First-principles data

According to DFT-PBEsol, C_i^{0} in N3Nb2Ta in #187 (24-atom cell, from the pure elements) has a formation enthalpy of 5.82 eV.

According to DFT-PBEsol, V_Zn^{0} in ThCr2Si2-type As2BaZn2 (25-atom cell) has an avg. 1NN radial relaxation around the defect (+ outward, − inward) of -0.059 Å and a maximum host-atom displacement of 0.138 Å.

According to LAK, Ga substituting for Ge (site 2 of 2) in Pt2Ge in P31m (1 in 9) (remark: doubtful: it includes the strain energy of another functional's geometry) has a substitutional energy of -0.49 eV.

According to DFT-PBEsol, Zr2AlRu3 in P-3m1 has a v_t (polycrystal) of 3.211 km s⁻¹ and a θ_D from the mean sound velocity of 426.8 K.

According to DFT-PBE, a (110)-oriented Cu3Pt surface in #47 (8.7 Å film) has a mean NN distance of 2.583 Å, a z_max − z_min of the slab's atomic positions of 6.534 Å and a minimum nearest-neighbour distance of 2.547 Å.

According to DFT (LDA), a (100)-oriented β-gallium oxide surface in #12 (17.9 Å film) has an EA of 5.17 eV. When the (100) surface of Ga2O3 (C2/m) is measured, the electron affinity is 4 eV (single crystal, (100) face, photoemission spectroscopy).

According to DFT (r2SCAN), Cu3S2Se2Ta in #35 (remark: doubtful) has a m_e* of 1.11 mₑ.

According to HSE06@PBE, a (001)-oriented GeSi2 surface in #12 (22.5 Å film, hydrogen-capped) has a calculated minimum direct energy gap of 1.165 eV.

At the DFT (r2SCAN) level, MoSi8TaWZr in #3 shows a volume of 14.5 A^3/atom.

At the DFT-PBEsol level, a (010)-oriented Ge2NiPt surface in #11 (3.6 Å film) shows an E_vac − E_F of 4.94 eV.

According to PBE0@PBE, a neutral Se vacancy in a sheet of Ge2SSe (32-atom cell) has a calculated largest E_g near the Fermi energy of 2.011 eV and a calculated E_LUMO − E_HOMO of 2.011 eV.

At the DFT (LDA) level, a (110)-oriented CoFeNbSi surface in #216 (4.1 Å film) shows a density of electronic states g(E) within roughly 0.2 eV on either side of the Fermi level of 0.915 states/eV per atom and a largest local spin magnetic moment μ_spin of 0.000 Bohr magnetons.

At the PBE+D3(BJ) level, a 2D slab of Bi2STe2 in #166 (2 layers) shows a m_e* of 0.08 mₑ.

According to MS2, V_C^{0} (next to 4 Si) in C2GeSi2Sn in #156 (24-atom cell, from the pure elements) (remark: doubtful: it includes the strain energy of another functional's geometry) has a formation enthalpy of -0.53 eV.

At the MS2 level, V_Nb^{0} in niobium digermanide (NbGe2) in #153 (27-atom cell, Nb-rich) (remark: doubtful: it includes the strain energy of another functional's geometry) shows a formation enthalpy of 3.14 eV.

At the DFT-PBE level, a neutral H interstitial in rutile MoO2 in P42/mnm (24-atom cell) shows a maximum host-atom displacement of 0.295 Å.